First-principles data

When manganocolumbite (manganese niobate) is calculated with r2SCAN+D3 (remark: D3 may have made this false), the volume is 11.6 Å³/atom. In the lab, it shows a volume of 11.73 Å³/atom (diffraction).
When tetragonal CsPb2Br5 in I4/mcm is calculated with revTPSS, the calculated band gap is 3.30 eV. As measured, it has an optical gap of 3.4 eV (tetragonal layered, single crystal, UV-vis absorption).